DFT results

Within r2SCAN+rVV10, Bi4Te5 in C2/m is found to have a computed band gap of 0.00 eV.
BeMgAg₂Li₂Si₂S₈ in P1 was studied in r2SCANh, where its computed band gap equals 4.09 eV.
Within DFT (r2SCAN), Ir3Si4 in Pnma is found to have a computed band gap of 0.00 eV.
Within r2SCAN+rVV10, Sb2O3 in C2/m (no spin) is found to have a computed band gap of 2.42 eV. Measurements on Sb2O3 (Fd-3m) find an optical gap of 4.0 eV (roughly, for indirect transitions, at an unstated temperature, by optical measurements).
Within DFT (r2SCAN), Ta20Os7Au3 in Amm2 is found to have a computed band gap of 0.00 eV.
Within hybrid DFT (HSE06), TlAg2IO6 in R-3 is found to have a computed band gap of 0.30 eV.
Within hybrid DFT (HSE06), Sc₂O₃ in R3̄c is found to have a computed band gap of 6.04 eV. Experimentally, Sc2O3 (Ia-3) has a band gap of 6.0 eV (approximate).
Within hybrid DFT (HSE06), half-Heusler NiZrGe is found to have a computed band gap of 0.82 eV.
AlMnCrC in Pmma was studied in DFT (r2SCAN), where its computed band gap equals 0.00 eV.
BaYO₄B in C2/m was studied in DFT (r2SCAN), where its computed band gap equals 4.80 eV.
Within r2SCAN+U, CsFeSiO4 in F-43m is found to have a computed band gap of 3.34 eV.
double perovskite RuNiLa₂O₆ was studied in r2SCANh, where its computed band gap equals 1.24 eV.
Within DFT (r2SCAN), Ge₃N₄ in Imma is found to have a computed band gap of 1.20 eV.
Within DD-RSH-CAM with spin-orbit coupling, LiAg2AsO4 in P-42c is found to have a computed band gap of 3.46 eV.
Within DFT (r2SCAN), Ga₅BaSi₃ in Pm is found to have a computed band gap of 0.00 eV.
Within hybrid DFT (HSE06), Ba2Sm2Mn4O11 in P2 (remark: 4f levels left out) is found to have a computed band gap of 0.00 eV.
Cr₃Ti₃GeSiSb in P6̄ was studied in DFT (r2SCAN), where its computed band gap equals 0.00 eV.
Within hybrid DFT (HSE06), BiMgSrNaTe in P4/nmm is found to have a computed band gap of 1.40 eV.
Within DFT (r2SCAN), CoMn in P4/nmm is found to have a computed band gap of 0.00 eV.
AlMn₂Nb₂ in C2/m was studied in DFT (r2SCAN), where its computed band gap equals 0.00 eV.
Within DFT (r2SCAN), KBC₂O₆ in C2 is found to have a computed band gap of 6.25 eV.
Ti₂Ge₂O₅ in P2₁ was studied in r2SCAN+U, where its computed band gap equals 0.00 eV.
KRbFrAs in F4̄3m was studied in DFT (r2SCAN), where its computed band gap equals 0.96 eV.
Within hybrid DFT (HSE06), NiSrN in Cmcm is found to have a computed band gap of 0.96 eV.
Within r2SCAN+rVV10, PtZnAg₂S₄ in P2/c is found to have a computed band gap of 0.46 eV.
Sn₂ZrO₄ in P4/nmm was studied in hybrid DFT (HSE06), where its computed band gap equals 0.82 eV.
Within r2SCANh, Cu₂NdO₄ in C2/c (remark: 4f levels left out) is found to have a computed band gap of 1.54 eV.
Within r2SCAN+U, ThScMnO₅ in I4mm is found to have a computed band gap of 0.61 eV.
Within DFT (r2SCAN), NaAgSiF6 in Pna21 is found to have a computed band gap of 3.96 eV.
In₂CaTe₄ in P4/nbm was studied in hybrid DFT (HSE06), where its computed band gap equals 1.14 eV.
Within hybrid DFT (HSE06), AlPO₄ in Fddd is found to have a computed band gap of 7.42 eV. As measured, AlPO4 (phase not stated) has an optical gap of 8.1 eV.
AlBa₂IO₆ in Fm3̄m was studied in hybrid DFT (HSE06), where its computed band gap equals 2.59 eV.